formula & symmetry & system & functional & remark & result & measured \\
\hline
tetragonal BaBiCdF & P4/nmm & - & HSE06 hybrid DFT & - & calculated min. direct gap 0.814 eV & - \\
B1 SeY & - & +1.6% uniaxial strain along [001] & DFT-LDA & - & electronic density of states near the Fermi level (within about 0.2 eV) 0.485 states/eV per atom; avg. Fermi velocity v$_{F}$ 8.499 10⁵ m/s; ΔE vs. the undeformed cell 3.769 meV atom⁻¹; uniaxial normal stress (compression negative) 3.302 GPa & - \\
cubic PtSSb & P2$_{1}$3 & - & MS-PBEl & - & R at 589 nm 40.37 %; index of refraction n for 589 nm light 3.535; Im(ñ) at 589 nm 1.774; index of refraction n for 193 nm light 1.904; Im(ñ) at 193 nm 2.183 & - \\
trigonal MoTe$_{8}$VW$_{2}$ & P3m1 & - & r²SCANh & - & maximum local spin moment 1.355 μ_B & - \\
TaSiC2 & P3m1 & - & PET-OMat-S (machine-learned potential) & - & volume 12.4 Å3/atom & - \\
Ruddlesden-Popper Ba2ZrO4 & I4/mmm & +3% uniaxial strain along [001] & PET-MAD-S 1.6 (machine-learned potential) & - & ΔE vs. the undeformed cell 7.024 meV atom⁻¹; uniaxial normal stress (compression negative) 4.260 GPa & - \\
hexagonal MgNi$_{2}$Te$_{3}$ & P6$_{3}$22 & -1.6% biaxial strain in the (0001) plane & HISS & - & electronic density of states near the Fermi level (within about 0.4 eV) 0.391 states/eV per atom; ΔE vs. the undeformed cell 3.899 meV atom⁻¹; direction-averaged in-plane stress σ$_{ip}$ (positive for tension) -1.839 GPa & - \\
triclinic AuLuPd$_{3}$ & P$\bar{1}$ & - & r²SCAN-L & - & electronic density of states near the Fermi level (within about 0.4 eV) 0.516 states/eV per atom & - \\
trigonal CoGaO$_{6}$Sr & P$\bar{3}$1c & - & r²SCAN-L & - & calculated band gap 0.00 eV & - \\
orthorhombic B$_{4}$Mn & Pnnm & +3% biaxial strain in the (100) plane & r2SCAN meta-GGA & - & electronic density of states near the Fermi level (within about 0.2 eV) 0.109 states/eV per atom; spin polarization P close to the Fermi level 2.30 %; maximum local spin moment 0.817 μ_B & - \\
TiMn2Ga5 & I4/mmm & - & optB88-vdW & - & net magnetization 0.64 Bohr magnetons per atom & - \\
hexagonal N$_{2}$WZn & P6$_{3}$mc & - & LAK & doubtful: the gap is so narrow that the bands may be crossed or inverted & calculated min. direct gap 1.491 eV & - \\
hexagonal NdPt$_{2}$Zn$_{3}$ & P6/mmm & - & PBEsol+SOC & doubtful & electronic density of states near the Fermi level (within about 0.2 eV) 1.277 states/eV per atom & - \\
monoclinic Cd2Al2SiGeO8F2 & C2 & - & HSE06 hybrid DFT & - & crystallographic density D$_{x}$ 5.157 g/cm^3; avg. NN distance r$_{NN}$ 1.806 angstrom; a-axis length 6.428 angstrom; b-axis length 8.599 angstrom; cell length c 7.043 angstrom; conventional-cell β 115.5 ° & - \\
rhombohedral Al$_{6}$As$_{6}$BSb & R3m & - & r2SCAN meta-GGA & - & volume 22.5 Å3/atom & - \\
trigonal ordered Si$_{0.5}$Sn$_{0.5}$ & P3m1 & - & GLLB-SC & - & calculated band gap 0.78 eV & - \\
Mg4AuCu2Ga & R-3m & - & DFT-LDA & - & electronic density of states near the Fermi level (within about 0.2 eV) 0.279 states/eV per atom & - \\
monoclinic AuI$_{4}$O$_{12}$Rb & C2 & - & HSE06 hybrid DFT & - & volume 17.4 Å3/atom & volume = 16.34 Å³/atom (293 K, diffraction) \\
BaSrSTe & R3m & - & DFT (PBEsol) & - & E$_{f}$ -1.94 eV per atom & - \\
MgCdB4 & Cm & - & r²SCAN+D4 & - & electronic density of states near the Fermi level (within about 0.4 eV) 0.203 states/eV per atom & - \\
rhombohedral Ni$_{2}$PtSc$_{4}$Sn & R$\bar{3}$m & on the lattice of Sc4PtNi2Ga & MACE-MPA-0 (machine-learned potential) & - & compression modulus 122 GPa & - \\
trigonal BaFeO$_{6}$Rh & P312 & at 1.5 GPa & PBEsol+SOC & doubtful & electronic density of states near the Fermi level (within about 0.2 eV) 0.284 states/eV per atom; maximum local spin moment 1.777 μ_B; highest atom-resolved orbital moment m$_{L}$ in absolute value 0.014 μ_B & - \\
rhombohedral Ni$_{2}$Ru$_{3}$Si$_{5}$ & R$\bar{3}$m & - & N12 & doubtful: it includes the strain energy of another functional's geometry & E$_{f}$ -0.59 eV per atom & - \\
tetragonal Au$_{3}$Hf$_{8}$Ni & P4/mmm & - & HSE06 hybrid DFT & - & calculated band gap 0.00 eV & - \\
trigonal Co$_{2}$NiRuSi$_{2}$ & P3m1 & - & DFT (PBEsol) & - & net magnetization 0.14 Bohr magnetons per atom & - \\
orthorhombic Co$_{3}$Mn$_{2}$Si & Cmmm & - & PBEsol+DMFT & - & largest lasting magnetic moment of any d shell in the paramagnetic regime 3.414 μ_B; max. instantaneous d moment 3.600 μ_B & - \\
MgTiGa2 & P4/mmm & - & HSE06 hybrid DFT & - & electronic density of states near the Fermi level (within about 0.2 eV) 0.273 states/eV per atom; avg. Fermi velocity v$_{F}$ 7.062 10⁵ m/s; shear modulus (VRH average) 68.89 GPa; polycrystalline Young's modulus (Hill) 165.9 GPa; c$_{11}$ 185.3 GPa; c$_{12}$ 32.49 GPa & - \\
rhombohedral Sb$_{2}$Te$_{3}$ & R$\bar{3}$c & - & r2SCAN meta-GGA & - & a-axis length 7.684 angstrom; cell length c 21.28 angstrom; crystallographic density D$_{x}$ 5.735 g/cm^3; avg. NN distance r$_{NN}$ 3.023 angstrom & Sb2Te3 (rhombohedral, R-3m): density = 6.5 g/cm³ \\
orthorhombic As$_{3}$NbO$_{7}$ & C222$_{1}$ & - & MACE-MPA-0 (machine-learned potential) & doubtful: it relaxed to a cell whose proportions differ from the given one's by over 8% & volume 14.6 Å3/atom & - \\
orthorhombic CoHf$_{2}$Zr & Cmc2$_{1}$ & -2.4% uniaxial strain along [100], other dimensions held & DFT (PBEsol) & - & electronic density of states near the Fermi level (within about 0.2 eV) 1.066 states/eV per atom; ΔE vs. the undeformed cell 6.240 meV atom⁻¹; uniaxial normal stress (compression negative) -4.810 GPa & - \\
delafossite CoO$_{2}$Pd & - & -2% uniaxial strain along [0001] & PBEsol+DMFT & - & calculated band gap 0.00 eV & unstrained CoO2Pd (R-3m): band gap = 0 eV (a metal, no gap) \\
rhombohedral Nb$_{5}$W$_{2}$ & R$\bar{3}$m & - & r2SCAN meta-GGA & - & electronic density of states near the Fermi level (within about 0.2 eV) 0.964 states/eV per atom & - \\